Calculated properties

Ba2In2AsP (Pmn21) / r2SCAN / volume 31.3 Å³ per atom
Sb2ScAlO6 (R3m) / HSE06 / volume 13.0 Å³ per atom
Sc3Zn4Al2 (C2/m) / PBEsol / volume 17.2 Å³ per atom
Ni4Pd2InSn (Amm2) / r2SCAN / volume 13.8 Å³ per atom
Cd4SnSTe2Se2 (C2/m) / r2SCAN / volume 25.4 Å³ per atom
La6HfSc2 (Immm) / MS0 / volume 31.1 Å³ per atom
ullmannite-type IrSbSe / PBEsol / volume 19.7 Å³ per atom
MgTl2SiSe4 (I-42m) / PET-OMat-S (machine-learned potential) / volume 27.8 Å³ per atom
RuPd3Ge4 (Pm) / r2SCAN / volume 15.7 Å³ per atom
Hf4ZnGa (P4/mcc) / PET-OMat-S (machine-learned potential) / volume 19.7 Å³ per atom
VSi2O6 (C2/c) / CHGNet 0.3.0 (machine-learned potential) / volume 11.7 Å³ per atom
PtCu4 (I4/m) / r2SCAN / volume 12.3 Å³ per atom
CaZn3RuO6 (R-3c) / SevenNet-l3i5 (machine-learned potential) / volume 12.6 Å³ per atom
NdTiGe (P4/nmm) / PBEsol / volume 21.4 Å³ per atom [lab value: volume 22.06 Å³/atom (diffraction)]
CaCd3Zn2N2As2 (Pm) / r2SCAN / volume 18.2 Å³ per atom
MnCo2 (Cmcm) / PBEsol / volume 9.9 Å³ per atom
Zr4Cr2Ti5Mn (Amm2) / HSE06 / volume 17.3 Å³ per atom
Na2CaMgBr6 (R3) / PET-MAD-S 1.6 (machine-learned potential) / volume 29.0 Å³ per atom
Ca2H3F (Pmc21) / SevenNet-l3i5+D3(BJ) (machine-learned potential) / volume 12.0 Å³ per atom
Ti3WNi2 (P4/mmm) / PBEsol / volume 14.0 Å³ per atom
InAlPAs (Pmn21) / PET-OMat-S (machine-learned potential) / volume 24.9 Å³ per atom
SrPtAs (P-6m2) / r2SCAN / volume 23.6 Å³ per atom
Zr3S2Se4 (R3) / r2SCAN+D3(BJ) / volume 24.6 Å³ per atom
Ba2SrFeO6 (I4/m) / PBEsol / volume 14.5 Å³ per atom